Calculated properties

Calculations on KO3Cl phase I with HSE06 yield a cell volume per atom of 18.0 Å³/atom. In the lab, it shows a volume of 17.05 Å³/atom (diffraction).